We ran r2SCAN+rVV10 on H<sub>4</sub>N<sub>2</sub>SO<sub>2</sub> (Fdd2) and found that its elastic modulus c<sub>11</sub> is 49.1 GPa, its elastic modulus c<sub>12</sub> is 16.8 GPa, its elastic modulus c<sub>13</sub> is 11.7 GPa, its elastic modulus c<sub>22</sub> is 39.3 GPa, its elastic modulus c<sub>23</sub> is 16.2 GPa and its elastic modulus c<sub>33</sub> is 27.5 GPa.
When Rb<sub>3</sub>LiU<sub>3</sub>S<sub>8</sub> (R-3m) is calculated with r2SCAN+rVV10, the U spin moment magnitude (with SOC) is 1.78 Bohr magnetons and the net spin magnetisation including spin-orbit coupling is 5.67 μB per formula unit.
We ran r²SCAN on TlSrF<sub>5</sub> (C2/c) and found that its zz component of the Tl electric-field-gradient tensor in its principal axis system is 22.8 ×10²¹ V/m², its EFG asymmetry parameter η at the Tl site is 0.67, its zz component of the Sr electric-field-gradient tensor in its principal axis system is -2.56 ×10²¹ V/m², its EFG asymmetry parameter η at the Sr site is 0.74, its magnitude of e²qQ/h at the Sr site is 18.9 MHz and its position of the highest-frequency peak in the strontium NQR spectrum is 3.00 MHz.
When Cs<sub>2</sub>WSCl<sub>5</sub> (I4mm) is calculated with r2SCAN+U+rVV10, the mean W spin magnetic moment including the spin polarization it induces is 1 Bohr magnetons.
When Y<sub>2</sub>CoGaC (P4/mmm) is calculated with r²SCAN, the zz component of the Ga electric-field-gradient tensor in its principal axis system is 0.57 ×10²¹ V/m², the EFG asymmetry parameter η at the Ga site is 0.00, the magnitude of e²qQ/h at the Ga site is 2.35 MHz, the position of the highest-frequency peak in the gallium NQR spectrum is 1.18 MHz, the zz component of the C electric-field-gradient tensor in its principal axis system is -2.38 ×10²¹ V/m² and the EFG asymmetry parameter η at the C site is 0.00.
When Li<sub>3</sub>Fe(BO<sub>3</sub>)<sub>2</sub> (P-1) is calculated with HSE06, the calculated E<sub>g</sub> is 4.2 eV.
We ran r²SCAN on Fe<sub>4</sub>CuZn<sub>4</sub> (I4/mmm) and found that its ρλ along the worst axis is 13.0 ×10⁻¹⁶ Ω m² and its spin polarisation of the current is 65 %.
We ran r2SCAN+rVV10 on LiCuGeS3 (P21/m) and found that its formation energy relative to the convex hull is 89 meV/atom, its atomisation energy per atom is 3.81 eV atom⁻¹ and its density is 3.39 g/cc.
When CuGaF<sub>5</sub> (Immm) is calculated with r2SCAN+U, the formation energy relative to the convex hull is 54 meV/atom and the density is 4.42 g/cc.
When CrNbF<sub>6</sub> (I4/mmm) is calculated with r2SCAN+U shifted to the HSE06 gap, the refractive index for 589 nm light polarised normal to the c axis is 1.51 and the real part of the refractive index for E ∥ c at 589 nm is 1.55.
When Rb4Sc3PuTe8 (R-3m) is calculated with r2SCAN+rVV10, the density of states effective mass for electrons is 7.5 m_e, the N<sub>c</sub> at room temperature is 5.2e+20 cm⁻³, the E(next same-spin CB) − E(lowest CB) is 0.00 eV, the hole effective mass m<sub>p</sub>* is 0.59 m_e, the density-of-states mass m<sub>d</sub>* for holes is 0.89 m_e and the effective valence band density of states (300 K) is 2.1e+19 cm⁻³.
When TbPd₂Si₂ (I4/mmm, tetragonal) is calculated with r²SCAN, the Tb 5d orbital occupancy per atom is 2.1, the Tb 5d-band center vs. E<sub>F</sub> (occupied states) is -2.66 eV, the Pd 4d orbital occupancy per atom is 9.3, the Pd 4d-band center vs. E<sub>F</sub> (occupied states) is -3.94 eV, the Si 3p orbital occupancy per atom is 2.9 and the Si 3p-band center vs. E<sub>F</sub> (occupied states) is -3.65 eV.
We ran r²SCAN on PdCu3Zn4 (P4/mmm) and found that its R at λ = 450 nm is 29 %, its R at λ = 550 nm is 88 %, its R at λ = 633 nm is 93 % and its R at λ = 650 nm is 94 %.
We ran r²SCAN on cubic double perovskite Ba<sub>2</sub>YbTaO<sub>6</sub> and found that its average Bader volume of Ba is 22.6 Å³, its average Bader volume of Yb is 11.7 Å³, its average Bader volume of Ta is 8.8 Å³ and its average Bader volume of O is 13.7 Å³.
When W<sub>6</sub>Mo<sub>5</sub>Cr (P-1) is calculated with r²SCAN, the D(E<sub>F</sub>) with spin-orbit interaction is 0.48 per eV per atom.
When K2ZnI2Br2 (Ama2) is calculated with r2SCAN+rVV10, the ΔH<sub>f</sub> is -1.4 eV atom⁻¹.
When WRh3Ir2 (Pmmn) is calculated with r²SCAN, the optical dielectric constant (real part, 633 nm) is -5.7 and the imaginary permittivity ε″ at 633 nm is 41.
When AgTiMoO₆ (P1, triclinic) is calculated with r2SCAN shifted to the HSE06 gap, the lowest photon energy with direct absorption coefficient α<sub>dir</sub> ≥ 10 μm⁻¹ is 1.88 eV and the theoretical maximum power conversion efficiency of a 0.5 μm thick solar cell from direct absorption is 23.7 %.
We ran r²SCAN on LuNi<sub>4</sub>P<sub>2</sub> (P4<sub>2</sub>/mnm) and found that its calculated E<sub>g</sub> is 0.0 eV. When it is measured, the band gap is 0 eV (a metal, no gap).
When MgRu<sub>2</sub>Sn (Fm-3m) is calculated with r²SCAN, the atomic volume is 16 Å³ per atom.
We ran r2SCAN+rVV10 on Ni(O<sub>2</sub>)<sub>2</sub>F<sub>2</sub> (Pca2<sub>1</sub>) and found that its elastic modulus c<sub>11</sub> is 23.7 GPa, its elastic modulus c<sub>12</sub> is 7.4 GPa, its elastic modulus c<sub>13</sub> is 15.1 GPa, its elastic modulus c<sub>22</sub> is 19.2 GPa, its elastic modulus c<sub>23</sub> is 7.5 GPa and its elastic modulus c<sub>33</sub> is 53.3 GPa.
We ran r2SCAN+rVV10 on Sr2Au2Bi (Immm) and found that its mean imaginary dielectric constant ε₂ due to interband transitions at wavelengths of 800 to 2500 nm is 10.
We ran HSE06 on K<sub>2</sub>PtF<sub>8</sub> (C2/m) and found that its calculated E<sub>g</sub> is 1.7 eV.
We ran r²SCAN on LaIr4In2Ge4 (I-42m) and found that its ΔH<sub>f</sub> is -0.6 eV atom⁻¹.